Compound, Space group, Case, expt., Method, Remark, Result
zirconium tin selenide (ZrSnSe4), P2/m, -, -, PBE+D3(BJ), -, density of states within about 0.2 eV of the Fermi energy 0.237 states/eV per atom
W2Mo intermetallic, Cmmm, "(010) facet, 14.3 Å film", -, r²SCAN, -, density of states within about 0.2 eV of the Fermi energy 0.838 states/eV per atom
B1 hafnium nitride, -, -, -, GGA-PBE, -, density of states within about 0.2 eV of the Fermi energy 0.299 states/eV per atom; average vF 11.03 10⁵ m/s
RuFe2Ni, P4/mmm, -, -, GGA-PBEsol, -, density of states within about 0.2 eV of the Fermi energy 1.667 states/eV per atom; average vF 1.845 10⁵ m/s; spin polarization near the Fermi level -26.56 %; maximum local spin moment 2.858 μB
(100) Ga3SbS4 surface, I4/mmm, 11.0 Å film, -, DFT-LDA, doubtful, density of states within about 0.2 eV of the Fermi energy 0.372 states/eV per atom
In2PSb, -, "(11-20) thin film, about 8 Å thick (on the ordered crystal's own axes), with As for the outermost P", -, GGA-PBEsol, doubtful, density of states within about 0.2 eV of the Fermi energy 0.442 states/eV per atom
(001) α-iron surface, -, 5.6 Å film, -, optB88-vdW, -, density of states within about 0.2 eV of the Fermi energy 1.556 states/eV per atom; spin polarization near the Fermi level -49.65 %; maximum local spin moment 2.814 μB
(11-20) LiGeSi surface, R3m, 7.7 Å film, -, GGA-PBE, -, density of states within about 0.2 eV of the Fermi energy 0.221 states/eV per atom
L12 Pd3Fe, Pm-3m, -, "ordered moment 2.73 μB (ordered AuCu3 type, for Fe)", DFT-LDA, -, density of states within about 0.2 eV of the Fermi energy 0.946 states/eV per atom; spin polarization near the Fermi level -47.85 %; maximum local spin moment 3.248 μB
cobalt (Co), -, "(0001) thin film, about 10 Å thick, with Cu for the outermost Co", -, DFT-LDA, -, density of states within about 0.2 eV of the Fermi energy 0.868 states/eV per atom; spin polarization near the Fermi level -53.44 %; maximum local spin moment 1.526 μB
nickel monoaluminide (NiAl), -, "(110) thin film, about 10 Å thick, with Fe for the outermost Al", -, RPBE, -, density of states within about 0.2 eV of the Fermi energy 0.721 states/eV per atom; spin polarization near the Fermi level -37.15 %; maximum local spin moment 3.098 μB
Ti4Al2CN, P-3m1, -, -, GGA-PBEsol, -, density of states within about 0.2 eV of the Fermi energy 0.441 states/eV per atom
Mg3Cu5, Amm2, "(010) surface, 17.9 Å film", -, GGA-PBE, "doubtful: the k-mesh, or the interpolation on it, may be too coarse", density of states within about 0.2 eV of the Fermi energy 0.345 states/eV per atom
tantalum niobium carbide (Ta3Nb2C5), Immm, "(010) facet, 8.9 Å film", -, GGA-PBEsol, -, density of states within about 0.2 eV of the Fermi energy 0.320 states/eV per atom
SrLa, P-6m2, "(11-20) surface, 3.9 Å film", -, GGA-PBEsol, -, density of states within about 0.2 eV of the Fermi energy 2.361 states/eV per atom
CuAl3 intermetallic, C2/m, "(010) facet, 6.9 Å film", -, GGA-PBEsol, doubtful, density of states within about 0.2 eV of the Fermi energy 0.412 states/eV per atom
titanium monosilicide (TiSi), Cmmm, "(100) facet, 5.4 Å film", -, DFT-LDA, doubtful, density of states within about 0.2 eV of the Fermi energy 0.918 states/eV per atom
ThAgPO, P4/nmm, -, -, optB86b-vdW, -, density of states within about 0.2 eV of the Fermi energy 0.018 states/eV per atom
(001) rock salt indium nitride surface, -, 20.9 Å film, -, WC, -, density of states within about 0.2 eV of the Fermi energy 0.047 states/eV per atom
Th2Al intermetallic, -, "(101) thin film, about 9 Å thick, with Au for the outermost Al", -, r²SCAN, doubtful, density of states within about 0.2 eV of the Fermi energy 1.176 states/eV per atom
(11-20) HfZrCN surface, R3m, 9.7 Å film, -, r²SCAN, -, density of states within about 0.2 eV of the Fermi energy 0.344 states/eV per atom
barium copper arsenide (BaCu2As2), -, "(101) thin film, about 8 Å thick (on the ordered crystal's own axes)", -, DFT-LDA, -, density of states within about 0.2 eV of the Fermi energy 0.477 states/eV per atom
cobalt nickel silicide (CoNiSi4), R-3m, "(11-20) facet, 5.7 Å film", -, GGA-PBE, -, density of states within about 0.2 eV of the Fermi energy 0.585 states/eV per atom
InGaNSb, P3m1, -, -, DFT-LDA, -, density of states within about 0.2 eV of the Fermi energy 0.213 states/eV per atom